Calculated properties

Sn3Si7 (R3m), -0.75% (0001) biaxial strain by DFT (PBEsol) => atomic volume 24 Å3/atom
CsNaCl2 (R-3m) by r2SCAN meta-GGA => atomic volume 31 Å3/atom
anatase-type SnO2, +2.4% (001) biaxial strain by r2SCAN meta-GGA => atomic volume 14 Å3/atom; vs experimental value: unstrained SnO2 (P42/mnm): volume = 11.92 Å³/atom (diffraction)
wurtzite CdSe (P63mc), Cmc2₁ starting structure by DFT (PBE) => atomic volume 30 Å3/atom; vs experimental value: volume = 28.05 Å³/atom (diffraction)
MgAg2In (Fm-3m), -4.5% [111] uniaxial strain by DFT (PBEsol) => atomic volume 18 Å3/atom
LaMnFeGe2 (I-4m2), +3% [110] uniaxial strain by DFT (PBE) (remark: doubtful) => atomic volume 18 Å3/atom
K2SbNbO6 (P4/mmm), at 10 gigapascals by PET-MAD-S 1.6+D3(BJ) (machine-learned potential) => atomic volume 12 Å3/atom
La2AgCuSi2 (P-6m2), +1.6% [0001] uniaxial strain by PBE+D3 => atomic volume 22 Å3/atom
Rb2HgCrF6 (Fm-3m) by DFT (PBE) (remark: doubtful) => atomic volume 20 Å3/atom
Li2TiWO6 (P4/m) by PET-MAD-S 1.6 (machine-learned potential) => atomic volume 11 Å3/atom
Cd2SeTe (P3m1) by r2SCAN+D3(BJ) => atomic volume 31 Å3/atom
LiErSe2 (R-3m), -1.2% (0001) biaxial strain by MACE-MPA-0 (machine-learned potential) => atomic volume 23 Å3/atom
Co2HfSi2 (I4/mmm), +1.6% (001) biaxial strain by DFT (PBEsol) => atomic volume 13 Å3/atom
TaW4Nb3 (Cmmm) by DFT (PBE) => atomic volume 17 Å3/atom
Ga5Al3N8 (P3m1) by PET-MAD-S 1.6 (machine-learned potential) => atomic volume 11 Å3/atom
InAlAsSb (Pmm2) by DFT (PBE) => atomic volume 30 Å3/atom
CdS (P63mc), +0.5% (10-10) biaxial strain by SevenNet-l3i5 (machine-learned potential) => atomic volume 26 Å3/atom; vs experimental value: unstrained CdS (F-43m): volume = 24.81 Å³/atom (diffraction)
TiTaAl4 (Imma), +0.8% (100) biaxial strain by DFT (PBEsol) => atomic volume 16 Å3/atom
K3Ag3Bi2 (P-6m2) by PET-OMat-S (machine-learned potential) => atomic volume 33 Å3/atom
InGa5Al2As8 (Cm) by PET-OMat-S+D3(BJ) (machine-learned potential) => atomic volume 24 Å3/atom
Pb2SeTe (R-3m) by DFT (PBE) => atomic volume 33 Å3/atom
YScIn2N4 (R3m) by PET-MAD-S 1.6 (machine-learned potential) => atomic volume 13 Å3/atom
fluorite-type CoSi2 (Fm-3m), +3% [111] uniaxial strain by r2SCAN meta-GGA => atomic volume 13 Å3/atom; vs experimental value: unstrained CoSi2 (Fm-3m): volume = 12.87 Å³/atom (diffraction)
Hf2VTaSi4 (Pmmm) by PET-MAD-S 1.6 (machine-learned potential) => atomic volume 16 Å3/atom